DFT results

## orthorhombic NaGe3P3 (#26), (001) in-plane biaxial strain of -2%
PET-OMat-S+D3(BJ) (machine-learned potential) results
strain energy per atom: 4.663 meV/atom
average in-plane normal stress (+ tensile, − compressive): -1.789 GPa

## monoclinic ZrNb5N6 (#12)
DFT-PBE results
⟨d⟩ from the Nb site to its 6 NNs: 2.233 Å

## 4H-SiC, P63mc (form 2) before relaxation
DFT-r2SCAN results
E_form: -0.35 eV/atom
observed: formation enthalpy -66.6 kJ/mol (4H)

## orthorhombic Co2FeAl (#65)
SCAN results
maximum site-projected spin moment: 2.887 μ_B
observed: CoFe0.5Al0.5 (Pm-3m): ordered moment 2.68 μB (film, 10 nm, for Fe, 300 K, XMCD sum rules)